DFT results

| formula | symmetry | observed | theory | remark | formation energy [eV/atom] |
|---|---|---|---|---|---|
| NbSnSSe3 | P3m1 | - | rev-vdW-DF2 | - | -0.5 |
| GeHfO4 | P-6m2 | - | PBE | - | -2.4 |
| AuScNI | R3m, rhombohedral | - | PET-MAD-S 1.6 (machine-learned potential) | doubtful: it includes the strain energy of another functional's geometry | -0.6 |
| L1₁-ordered CuPt | - | - | PBEsol | doubtful: it includes the strain energy of another functional's geometry | -0.1 |
| Ti$_{3}$VO$_{8}$ | Immm, orthorhombic | - | PBE | doubtful: it includes the strain energy of another functional's geometry | -2.8 |
| Pt$_{2}$PdNiGe$_{4}$ | Pm, monoclinic | - | WC | - | -0.4 |
| Co$_{3}$NiIn$_{2}$ | Amm2, orthorhombic | - | PBE | doubtful: it includes the strain energy of another functional's geometry | 0.2 |
| BiSb | P6$_{3}$mc, hexagonal | - | PET-MAD-S 1.6 (machine-learned potential) | - | 0.2 |
| Sn2CGe | P-4m2 | - | rev-vdW-DF2 | - | 0.7 |
| Zn$_{3}$In$_{2}$O$_{6}$ | P3m1, trigonal | - | PBE+D3 | doubtful: it includes the strain energy of another functional's geometry | -1.5 |
| PbWS3Se | P3m1 | - | LDA | doubtful: it includes the strain energy of another functional's geometry | -0.2 |
| Hf$_{3}$Sn$_{3}$N$_{8}$ | R$\bar{3}$m, rhombohedral | - | PBEsol | - | -0.9 |
| Nb$_{2}$AlCN$_{2}$ | I4mm, tetragonal | - | LDA | doubtful: it includes the strain energy of another functional's geometry | -1.1 |
| BSbO$_{4}$ | I4$_{1}$/amd, tetragonal | - | PBEsol | - | -1.7 |
| Sc$_{5}$N$_{4}$P | R$\bar{3}$m, rhombohedral | - | MACE-MPA-0 (machine-learned potential) | - | -1.8 |
| CoNiGeO$_{4}$ | C2/m, monoclinic | - | PBE+U | - | -1.7 |
| Ti5NbC3N3 | P3m1 | - | MACE-MPA-0 (machine-learned potential) | - | -1.3 |
| ordered Sc$_{0.5}$In$_{0.5}$N | Cmmm, orthorhombic | - | PET-OMat-S (machine-learned potential) | - | -0.8 |
| TiHfSiN | R3m, rhombohedral | - | PET-MAD-S 1.6 (machine-learned potential) | - | -1.2 |
| WHfO4 | P21/c | - | LAK | doubtful: it includes the strain energy of another functional's geometry | -2.8 |
| PbSnSe$_{3}$ | R3m, rhombohedral | - | LDA | doubtful: it includes the strain energy of another functional's geometry | -0.3 |
| PbTaNb2O6 | Amm2 | - | PBE | doubtful: it includes the strain energy of another functional's geometry | -1.9 |
| Pb$_{3}$WS$_{6}$ | Fm$\bar{3}$m, cubic | - | PBEsol | - | -0.1 |
| GeSSe | P3m1, trigonal | - | r²SCAN+D3(BJ) | doubtful: it includes the strain energy of another functional's geometry | -0.3 |
| ordered Mg$_{0.5}$Zn$_{0.5}$O | R$\bar{3}$m, rhombohedral | - | LDA | - | -2.5 |
| YAgOTe | P3m1, trigonal | - | LAK | doubtful: it includes the strain energy of another functional's geometry | -1.5 |
| α-MnTe | - | formation enthalpy = -26.6 kcal/mol (298 K, calorimetry) | LDA | not the ground state; doubtful: it includes the strain energy of another functional's geometry | 0.3 |
| h-BN-type MgO | - | MgO (Fm-3m): formation enthalpy = -601.7 kJ/mol (298 K, Kubaschewski thermochemical tables) | SevenNet-0 (machine-learned potential) | - | -2.7 |
| Cd2HgS2Se | P3m1 | - | optB86b-vdW | - | -0.5 |
| Y3Sc2InN6 | P3m1 | - | PET-OMat-S (machine-learned potential) | - | -1.5 |
| V$_{3}$Fe$_{3}$Co$_{2}$ | P$\bar{4}$m2, tetragonal | - | PET-OMat-S (machine-learned potential) | - | -0.1 |
| HfMoC$_{2}$ | P4/mmm, tetragonal | - | PBEsol | - | -0.5 |